[DFT (PBE)] NaCl-type TmN, under +2.4% shear between [001] and [110]: theoretical energy band gap = 0.0 eV
[revPBE] NiPt (Pm-3m, cubic), fixed NiAl cell: theoretical energy band gap = 0.0 eV [measured: unstrained Pt0.5Ni0.5 (alloy, disordered fcc, Fm-3m): band gap = 0 eV (a metal, no gap)]
[DFT (PBEsol)] PdMn (P4/mmm, tetragonal) (remark: doubtful: the run may have ended in a false, metastable or unconverged electronic or spin state): D(E) averaged from about 0.4 eV below to about 0.4 eV above EF = 0.529 states/eV per atom, largest local magnetic moment (spin contribution) = 3.619 μ_B [measured: PdMn (CuAuI type, P4/mmm): ordered moment = 4.4 μB (for Mn, 298 K, neutron diffraction)]
[DFT (PBEsol)] Ca₂AsI (R-3m, rhombohedral): atomic volume = 30 Å³/atom [measured: volume = 31.10 Å³/atom (diffraction)]
[PBE+D3(BJ)] AlCl3 (C2/m), -0.75% biaxial strain in the (001) plane: longest Cl–X distance (X = first-shell neighbor) = 2.328 Å, strain component in the direction normal to (001) = 0.179 %
[PET-MAD-S 1.6 (machine-learned potential)] ordered Ta₀.₅Nb₀.₅Re (P2/m, monoclinic): bulk elastic modulus = 184 GPa
[DFT (PBEsol)] Sc2GeSiO7 (Cm): theoretical energy band gap = 4.5 eV
[DFT-LDA] RuGe (Pm-3m, cubic), uniaxial [001] strain of +2.4%, laterally clamped: uniaxial stress σ (positive in tension) = 10.04 GPa
[DFT (PBE)] Y₄P₃F₃ (P2/m, monoclinic): atomic volume = 22 Å³/atom
[r2SCAN+D3(BJ)] ordered AlSe₀.₅S₀.₅ (P-6m2, hexagonal): theoretical energy band gap = 1.6 eV
[rev-vdW-DF2] graphite (C) (P63/mmc), -0.5% biaxial strain in the (0001) plane (remark: without LO-TO splitting): highest Γ-point phonon frequency = 1596 cm-1 [measured: unstrained C (hexagonal graphite, P63/mmc): highest zone-centre phonon = 1588 cm⁻¹ (298 K, E1u mode, infrared-active, infrared reflectance)]
[DFT (r2SCAN)] Hf₃Mo₃C₂N₄ (P-3m1, trigonal), at a pressure of 20 GPa: a-axis lattice constant = 2.996 Å, cell length c = 16.51 Å, calculated density = 11.69 g/cm^3, mean nearest-neighbor separation = 2.196 Å, distance from nitrogen to the closest atom in its first coordination shell = 2.182 Å, longest N–X distance (X = first-shell neighbor) = 2.246 Å
[DFT (PBE)] ordered Na₀.₅Li₀.₅S (P6₃/mmc, hexagonal): ΔHf = -0.9 eV per atom
[DFT (r2SCAN)] PdS (P4₂/mmc, tetragonal) (remark: without LO-TO splitting): highest Γ-point phonon frequency = 410 cm-1 [measured: PdS (tetragonal PdS, P42/m): highest zone-centre phonon = 400.1 cm⁻¹ (ceramic, 10 K, Raman scattering)]
[DFT (PBE)] TiSiC₂ (P6₃mc, hexagonal), (11-20) plane strained biaxially by +0.8%: hole eff. mass (directional harmonic avg.) = 1.563 m_e, strain-induced change in total energy = 1.721 meV/atom, average in-plane stress (tensile positive) = 2.975 GPa
[WC] CsCl-type CuTi: D(E) averaged from about 0.2 eV below to about 0.2 eV above EF = 1.855 states/eV per atom, Fermi-surface average of vF = 2.030 10⁵ m/s